{"compound": "Pd", "system": "(110) slab, 4.2-Å-thick slab", "measured": "work function 5.07 eV ((110) face, from a review of measurements)", "method": "PBE", "work function [eV]": 4.63}
{"compound": "SiC", "space_group": "Ama2", "system": "(100) slab, 5.7-Å-thick slab", "measured": "SiC (phase not stated): work function 3.5 eV (apparent (Richardson) work function, thermionic emission)", "method": "AM05", "work function [eV]": 4.47}
{"compound": "NiCo₂Si₆", "space_group": "P3̄m1", "system": "(112̄0) slab, 5.7-Å-thick slab", "method": "PBE", "work function [eV]": 4.82}
{"compound": "Ti₂ZrN₃", "space_group": "I4/mmm", "system": "(110) slab, 6.6-Å-thick slab", "method": "PBE", "work function [eV]": 2.62}
{"compound": "TiV4Si3", "space_group": "I4/mcm", "system": "(101) surface, 10.6 Å film", "method": "LDA", "work function [eV]": 4.51}
{"compound": "Cu₂AuTi", "space_group": "P4/mmm", "system": "(110) slab, 8.9-Å-thick slab", "method": "PBEsol", "work function [eV]": 4.55}
{"compound": "InSbTe₃", "space_group": "R3m", "system": "two-dimensional (2D) nanosheet, 3L", "method": "PBE+D3(BJ)", "remark": "doubtful", "work function [eV]": 4.49}
{"compound": "NbTaTiC₃", "space_group": "P3m1", "system": "(112̄0) slab, 4.6-Å-thick slab", "method": "PBE", "work function [eV]": 3.94}
{"compound": "SiC₂", "space_group": "P3̄m1", "system": "(112̄0) slab, 8.7-Å-thick slab", "method": "PBEsol", "work function [eV]": 4.90}
{"compound": "tetragonal WSi₂", "system": "(101) slab, 8.9-Å-thick slab", "measured": "WSi2 (I4/mmm): work function 4.7 eV (approximate mid-value of reported values)", "method": "PBEsol", "work function [eV]": 5.07}
{"compound": "half-Heusler CoMnSb", "system": "(110) slab, 4.1-Å-thick slab", "method": "PBE", "work function [eV]": 4.44}
{"compound": "GeC5Si2", "space_group": "Cm", "system": "(010) surface, 4.5 Å film", "method": "r2SCAN", "work function [eV]": 5.26}
{"compound": "TiWZr₂Se₈", "space_group": "C2/m", "system": "two-dimensional (2D) nanosheet, number of layers: 1", "method": "LDA", "work function [eV]": 5.40}
{"compound": "RuIn3", "space_group": "P42/mnm", "system": "(001) surface, 10.8 Å film", "method": "r2SCAN", "work function [eV]": 4.36}
{"compound": "BiCa₂", "space_group": "I4/mmm", "system": "(001) slab, 8.5-Å-thick slab", "method": "PBE", "work function [eV]": 2.94}
{"compound": "AgTe₂Se", "space_group": "I4/mmm", "system": "(100) slab, 5.8-Å-thick slab", "method": "PBE", "work function [eV]": 4.14}
{"compound": "Tl3Pb", "space_group": "P63/mmc", "system": "(0001) surface, 8.4 Å film", "method": "rev-vdW-DF2", "work function [eV]": 3.88}
{"compound": "VTi₂CN₂", "space_group": "P3m1", "system": "(112̄0) slab, 4.4-Å-thick slab", "method": "r2SCAN", "work function [eV]": 3.60}
{"compound": "InSb", "system": "slab model of the (100) surface, thickness of about 14 Å, with substitution of the outermost Sb by As", "method": "PBE+D3(BJ)", "work function [eV]": 4.17}
{"compound": "Ti", "space_group": "Fm3̄m", "system": "(111) slab, 19.0-Å-thick slab", "measured": "Ti (P63/mmc): work function 4.3 eV (typical literature value)", "method": "PBE", "work function [eV]": 4.47}
{"compound": "NaCl-type LaSe", "system": "(001) slab, 15.3-Å-thick slab", "method": "PBE", "work function [eV]": 2.49}
{"compound": "Cu2TlSe2", "space_group": "I4/mmm", "system": "(100) surface, 3.8 Å film", "method": "r2SCAN+SOC", "work function [eV]": 5.03}
{"compound": "TaMoN", "space_group": "P4/nmm", "system": "(100) surface, 6.1 Å film", "method": "r2SCAN", "work function [eV]": 3.81}
{"compound": "IrPtGeSi", "space_group": "Pmc21", "system": "(010) surface, 12.2 Å film", "method": "PBEsol", "work function [eV]": 4.92}
{"compound": "IrNiGaBi", "space_group": "Pmn21", "system": "(100) surface, 3.9 Å film", "method": "r2SCAN", "work function [eV]": 4.07}
{"compound": "Nb₂TaCN₂", "space_group": "Imm2", "system": "(010) slab, 8.8-Å-thick slab", "method": "PBEsol", "work function [eV]": 3.26}
{"compound": "FeMnV₂", "space_group": "P4/mmm", "system": "(110) slab, 8.0-Å-thick slab", "method": "PBE", "remark": "doubtful", "work function [eV]": 4.68}
{"compound": "NiSi", "system": "slab model of the (001) surface, approximately 11 Å thick", "method": "revPBE", "work function [eV]": 4.32}
{"compound": "C", "space_group": "R3̄m", "system": "two-dimensional (2D) nanosheet, 2L", "measured": "C (graphene, P63/mmc): work function 4.6 eV (monolayer)", "method": "PBE", "work function [eV]": 4.51}
{"compound": "In₂Pd", "space_group": "I4/mmm", "system": "(010) slab, 5.5-Å-thick slab", "method": "optB88-vdW", "work function [eV]": 4.08}
{"compound": "AlB2-type MoB₂", "system": "(112̄0) slab, 7.5-Å-thick slab", "method": "PBEsol", "work function [eV]": 5.32}
{"compound": "orthorhombic InS", "system": "(010) slab, 21.4-Å-thick slab", "method": "PBEsol0", "work function [eV]": 4.44}